{"compound": "KTaS₅", "space_group": "P2₁/c, #14", "system": "substitutional As on the S site, Wyckoff position 4e at (0.45, 0.08, 0.05)", "method": "r2SCAN with HSE06 band edges", "FWHM at 300 K of the luminescence from electron capture by a centre of charge 0 [eV]": 0.43}
{"compound": "HfO₂", "space_group": "Pca2₁, #29", "system": "Hf vacancy adjacent to an O vacancy", "method": "HSE06 hybrid DFT", "remark": "the host may rearrange around v_Hf–v_O(+1); the host may rearrange around v_Hf(-1); v_Hf can rearrange into a lower defect", "E_bind for V_Hf[−1] + V_O[+2] → (V_Hf–V_O)[+1] (positive means attraction) [eV]": 1.78}
{"compound": "Sr₂Cu₂O₅", "space_group": "Pbam, #55", "system": "isolated Co impurity", "method": "r2SCAN meta-GGA", "remark": "it replaces Cu; with a chemical potential of -0.94 eV for the replaced atom", "solution energy E_sol (elemental solute reference) [eV]": -2.86}
{"compound": "Ta₂Sb₂S₇", "space_group": "Imm2, #44", "system": "Sb vacancy, growth conditions giving the lowest defect formation energy", "method": "r2SCAN+rVV10 with HSE06 band edges", "remark": "further charges may be stable", "formation energy (EF = Eg/2) [eV]": 0.57}
{"compound": "Mg₂ZnSe₂S", "space_group": "Cmc2₁, #36", "system": "substitutional Li on the Zn site", "method": "r2SCAN with HSE06 band edges", "remark": "further charges may be stable", "zero-phonon line for electron capture in charge state 0 [eV]": 2.67, "Franck–Condon shift for electron capture at charge 0 [eV]": 0.69, "⟨ħω⟩ (e⁻ capture, initial q = 0) [meV]": 30, "lower limit of the Huang-Rhys parameter for electron capture at q = 0": 23.1, "classical NMP barrier (e⁻ capture, initial charge state 0) [eV]": 1.44, "vertical emission energy for radiative electron capture by the 0 state [eV]": 1.99}
{"compound": "PbSe0.257Po0.743", "space_group": "Fm-3m", "system": "random alloy", "method": "r2SCAN+rVV10", "E_f [eV atom⁻¹]": -0.4}
{"compound": "Cu₂InAlSe₄", "space_group": "I-4, #82", "system": "substitutional Ni on the Cu site, site at 0 0 0, multiplicity 2, Wyckoff letter a", "method": "HSE06 hybrid DFT", "ε(0/+1) − Ev [eV]": 0.48, "Ec − ε(0/+1) [eV]": 0.99}
{"compound": "(110) Fe₄Ir surface", "space_group": "I4/m, #87", "system": "top layer Fe, then Fe and Ir", "method": "r2SCAN meta-GGA", "vacuum work function [eV]": 3.8}
{"compound": "BaAg2S2", "space_group": "P-3m1", "method": "r2SCAN meta-GGA", "Ag–S nearest-neighbor distance [angstrom]": 2.66, "Ba–S nearest-neighbor distance [angstrom]": 3.14}
{"compound": "YZnPO", "space_group": "R-3m", "system": "O on P's site", "method": "r2SCAN with HSE06 band edges", "remark": "further charges may be stable", "E_ZPL (hole capture, initial charge -3) [eV]": 1.75, "reorganization energy for hole capture by the q = -3 defect [eV]": 0.38, "average vibrational quantum for hole capture by a center of charge -3 [meV]": 29, "classical barrier ΔEb for non-radiative hole capture in the -3 charge state [eV]": 1.22, "free-to-bound emission peak (radiative hole capture, initial q = -3) [eV]": 1.37, "300 K emission peak width (FWHM) for capture of a VBM hole by the -3 charge state [eV]": 0.35}
{"compound": "CaZn₂Sb₂", "space_group": "P-3m1, #164", "system": "substitutional La on the Ca site, growth conditions giving the lowest defect formation energy", "method": "r2SCAN+rVV10 with HSE06 band edges", "remark": "further charges may be stable", "defect formation energy of the +1 charge state for EF at the valence band edge [eV]": 0.26, "defect formation energy of the 0 charge state for EF at the valence band edge [eV]": 0.75}
{"compound": "Cs₂ZrF₆", "space_group": "P-3m1, #164", "system": "native F interstitial", "method": "r2SCAN with HSE06 band edges", "ε(−1/0) − Ev [eV]": 4.19, "Ec − ε(−1/0) [eV]": 5.03}
{"compound": "Y2CoF8", "space_group": "C2/m", "system": "(001) surface, ending in half a plane of Co over F", "method": "r2SCAN+U", "calculated surface gap [eV]": 2.77}
{"compound": "syngenite (K₂Ca(SO₄)₂·H₂O)", "system": "(010) slab, top layer K, then 2 O, from the bulk band edges", "method": "HSE06 hybrid DFT", "IP [eV]": 6.7}
{"compound": "(11-20) rhombohedral LaGaO₃ surface", "system": "top layer 2 O, then O, from the bulk band edges", "method": "HSE06 hybrid DFT", "conduction band minimum below the vacuum level [eV]": 1.9}
{"compound": "(0001) Mg₂Al₂Se₅ surface", "space_group": "P-3m1, #164", "system": "top layer Se, then Al, from the bulk band edges", "method": "r2SCAN+rVV10", "IP [eV]": 5.2}
{"compound": "Hg0.886Zn0.114Se", "space_group": "F-43m", "system": "random alloy", "method": "r2SCAN+rVV10", "average volume per atom [Å3/atom]": 28}
{"compound": "(110) BaAs₃ surface", "space_group": "C2/m, #12", "system": "top layer As, then Ba", "method": "r2SCAN+rVV10", "specific surface energy [J/m^2]": 0.8}
{"compound": "cristobalite-type BPO₄", "space_group": "I-4, #82", "system": "Cu at an interstitial site, growth conditions giving the lowest defect formation energy", "method": "r2SCAN with HSE06 band edges", "remark": "further charges may be stable", "defect formation energy of the +2 charge state for EF at the valence band edge [eV]": -4.19, "defect formation energy of the +1 charge state for EF at the valence band edge [eV]": -2.13, "defect formation energy of the 0 charge state for EF at the valence band edge [eV]": 5.14, "defect formation energy of the -1 charge state for EF at the valence band edge [eV]": 11.88}
{"compound": "Be₂GeSiP₄", "space_group": "I-4, #82", "system": "neutral Ge vacancy, Ge-rich chemical potentials", "method": "r2SCAN meta-GGA", "remark": "ends as P on Ge's site beside a vacancy of P", "defect formation enthalpy ΔHf [eV]": 3.1}
{"compound": "(Y₀.₁₂₅Ca₀.₈₇₅)₂Ru₂O₇", "space_group": "Fd-3m, #227", "system": "substitutionally disordered alloy", "method": "r2SCAN meta-GGA", "mean nearest-neighbour Y–O distance [angstrom]": 2.16, "mean nearest-neighbour Ca–O distance [angstrom]": 2.21}
{"compound": "IrS2", "space_group": "Pnma", "system": "Ir vacancy, site 4c at 0.3 0.25 0.06, in the growth that favours it most", "method": "r2SCAN with HSE06 band edges", "remark": "further charges may be stable", "formation energy (EF = Eg/2) [eV]": 1.30}
{"compound": "double perovskite La₂ZnPtO₆", "system": "substitutional Al on the Zn site", "method": "r2SCAN with HSE06 band edges", "unpaired-electron count n_unp at a net charge of +1": 0.00, "unpaired-electron count n_unp at a net charge of 0": 1, "unpaired-electron count n_unp at a net charge of -1": 0.00}
{"compound": "Ca5As4P4", "space_group": "C2/m", "system": "(110) surface, ending in half a plane of Ca over As, from the bulk band edges", "method": "HSE06 hybrid DFT", "IP [eV]": 3.8}
{"compound": "(0001) BaSrPtZn surface", "space_group": "R3m, #160", "system": "top layer Sr, then PtZn", "method": "r2SCAN+rVV10", "vacuum work function [eV]": 2.7}
{"compound": "(110) Zn₃BeTe₄ surface", "space_group": "P-43m, #215", "system": "top layer Te, then 2 Zn, from the bulk band edges", "method": "r2SCAN+rVV10", "conduction band minimum below the vacuum level [eV]": 3.1}
{"compound": "rutile-type ZnF₂", "system": "substitutional Nd on the Zn site, growth conditions giving the lowest defect formation energy", "method": "r2SCAN with HSE06 band edges", "formation energy (EF = Eg/2) [eV]": 0.01}
{"compound": "LaCuSb₂", "space_group": "P4/nmm, #129", "experiment": "band gap = 0 eV (a metal, no gap)", "method": "r2SCAN+rVV10", "calculated energy band gap [eV]": 0.0}
{"compound": "Sr2MgMoO6", "space_group": "I4/m", "system": "Pr on Sr's site", "method": "r2SCAN with HSE06 band edges", "remark": "further charges may be stable; Its formation energy is below zero at every Fermi level, so either the crystal takes up this defect in bulk, or a competing phase that would limit it isn't listed; 4f levels left out", "ε(0/+1) − Ev [eV]": 2.94, "Ec − ε(0/+1) [eV]": 0.60}
{"compound": "(101) MgCdSi₂P₄ surface", "space_group": "I-4, #82", "system": "top layer a half layer of P, then Cd and, on the other side, top layer a half layer of P, then Mg", "method": "r2SCAN meta-GGA", "mean E_surf [J/m^2]": 0.99, "energy of occupied surface states above the valence band maximum [eV]": 0.26, "mean direction-averaged surface stress (tensile positive) [N/m]": 2.4}
{"compound": "Ni₃Sn₄", "space_group": "C2/m, #12", "system": "isolated Nb impurity", "method": "r2SCAN meta-GGA", "remark": "it replaces Sn; with a chemical potential of 0.0 eV for the replaced atom", "solution energy E_sol (elemental solute reference) [eV]": 0.72}
{"compound": "ZnPtF₆", "space_group": "R-3, #148", "system": "substitutional S on the F site", "method": "HSE06 hybrid DFT", "ε(+1/+2) − Ev [eV]": 0.08, "Ec − ε(+1/+2) [eV]": 4.28, "ε(0/+1) − Ev [eV]": 1.37, "Ec − ε(0/+1) [eV]": 2.99, "ε(−1/0) − Ev [eV]": 3.66, "Ec − ε(−1/0) [eV]": 0.70}